VNbO4F2 (P-1, no. 2) by r2SCAN+rVV10 -> calculated band gap 1.9 eV
AlGaNi2S5 (P4/nmm, no. 129) by r2SCAN+rVV10 -> site magnetic moment (max.) 1.42 μB, volume magnetization μ0M 0.00 T, E(lowest non-FM order) − E(FM) -57 meV per magnetic atom
Ti2Zn2O5 (Cm, no. 8) by r2SCAN+U -> ρ_calc 4.86 g/cc, energy relative to the most stable decomposition products 107 meV/atom, Fermi-level density of states 0.10 per eV per atom
NiCr2Se4 (C2/m) by r2SCAN+rVV10 -> calculated band gap 0.2 eV
TlFeO4C (P2/c, no. 13) by r2SCAN+U -> ρ_calc 5.84 g/cc, energy relative to the most stable decomposition products 83 meV/atom
iron(II) oxide (P4_2/mmc, no. 131) by a test of r2SCAN+U's magnetic order (no splitting calculated) -> average altermagnetic spin splitting (HSE06) 0.000 eV
LaAl4Si3 (P-3m1) by r2SCAN meta-GGA -> volume 22 Å^3/atom
Mn3InC (Pm-3m) by r2SCAN meta-GGA -> shear modulus 69 GPa, Young's modulus 172 GPa
(021)-oriented BiAuCs2 surface (P2_1/m, no. 11) by r2SCAN meta-GGA -> surface energy 0.2 J/m^2
CoFeMn (Cmcm, no. 63) by r2SCAN meta-GGA -> volume 12 Å^3/atom
Li24Zr6O19(O2)5 (P1) by HSE06 hybrid DFT -> calculated band gap 4.3 eV
NiCuF8 (C2/c, no. 15) by HSE06 hybrid DFT -> calculated band gap 2.4 eV
HfRhAg3O5 (Pc, no. 7) by r2SCAN+rVV10 -> volume 14 Å^3/atom
α-manganese telluride (P6_3/mmc, no. 194) by r2SCAN+rVV10 -> shear modulus 27 GPa, Young's modulus 69 GPa; vs measured: MnTe (F-43m): Young's modulus 34 GPa (film, nanoindentation on the)
Ge2IrO6 (P-3m1, no. 164) by r2SCAN meta-GGA -> volume 12 Å^3/atom
NbHf4C4 (I4/m, no. 87) by r2SCAN+DMFT at 600 K with a fixed double counting, paramagnetic -> band gap of the paramagnetic state from DMFT 0.0 eV, ratio of the DMFT effective mass to the band mass 1.10, Sommerfeld parameter γ per f.u. in dynamical mean-field theory (DMFT) 10.9 mJ/(mol K²), largest single-axis instantaneous local moment from dynamical mean-field theory 1.69 μB, largest long-time local moment (z component, paramagnetic DMFT) 0.10 μB